Simulation summary

Q: What does rSCAN give for Pd2MnSb (space group P4/mmm, tetragonal) (ferromagnetic)?
A: The cell volume per atom is 16.7 Å^3/atom.
In the lab, Pd2MnSb (Fm-3m) shows a volume of 16.57 Å³/atom (diffraction).

Q: What does DFT-LDA give for GaAlAs2 (space group P3m1)?
A: The Debye temperature (elastic) is 353.8 K.

Task: estimate the PBE+D3(BJ) result for AlB7N8 (space group Cmm2, orthorhombic) (-2% uniaxial strain parallel to [001]).
Answer: computed E_gap 3.96 eV

Q: What does GGA-PBEsol give for Ni2PtCo9 (space group P4/mmm, tetragonal) (ε_biax = +4.5% in the (001) plane, all other strains zero)?
A: The average nearest-neighbor distance is 2.514 Å, the shortest center-to-vertex distance in the Ni coordination polyhedron is 2.497 Å and the distance from Ni to its farthest first-shell neighbor is 2.601 Å.

Task: estimate the PET-MAD-S 1.6 (machine-learned potential) result for Re (space group P63/mmc) (+3% uniaxial strain along [0001], other dimensions held).
Answer: ΔE vs. the undeformed cell 22.02 meV atom⁻¹ and applied uniaxial stress (σ > 0 for tension) 15.90 GPa

Q: What does r2SCAN+D3(BJ) give for Bi2O2ICl (space group Pmn2_1, orthorhombic)?
A: The mass per unit volume is 7.425 g/cc, the average nearest-neighbor distance is 2.464 Å, the lattice parameter a is 3.885 Å, the cell length b is 7.602 Å, the lattice parameter c is 9.273 Å and the mean bond length between the O site and its 3 nearest neighbours is 2.232 Å.

Task: estimate the r2SCAN+D4 result for Zn5Cd3S8 (space group P3m1, trigonal).
Answer: computed direct band gap 1.705 eV

Q: What does PET-OMAD-S (machine-learned potential) give for WTa2C3 (space group C2/m, monoclinic)?
A: The cell volume per atom is 10.7 Å^3/atom.

Task: estimate the GFN1-xTB (tight binding) result for W4S7Se (space group P3m1) (remark: doubtful: it relaxed to a cell whose proportions differ from the given one's by over 8%).
Answer: harmonic mean of the directional hole effective masses 0.754 m₀

Task: estimate the EAM (force field) result for TiCoAl2 (space group Fm-3m) (remark: doubtful: the cell is unstable against strain in DFT).
Answer: elastic modulus C11 37.74 GPa, elastic modulus C12 91.32 GPa and elastic modulus C44 34.96 GPa

Task: estimate the GGA-PBEsol result for Ge2ZrTiO6 (space group Pmm2, orthorhombic).
Answer: lattice parameter a 3.850 Å, cell length b 7.643 Å, lattice parameter c 4.421 Å, mass per unit volume 4.854 g/cc, average nearest-neighbor distance 1.944 Å and shortest center-to-vertex distance in the Ti coordination polyhedron 1.710 Å

Q: What does rev-vdW-DF2 give for GeWSe4 (space group P2/m)?
A: The mass per unit volume is 7.042 g/cc, the average nearest-neighbor distance is 2.546 Å, the lattice parameter a is 5.810 Å, the cell length b is 3.514 Å, the lattice parameter c is 6.614 Å and the interaxial angle β in the conventional cell is 92.04 deg.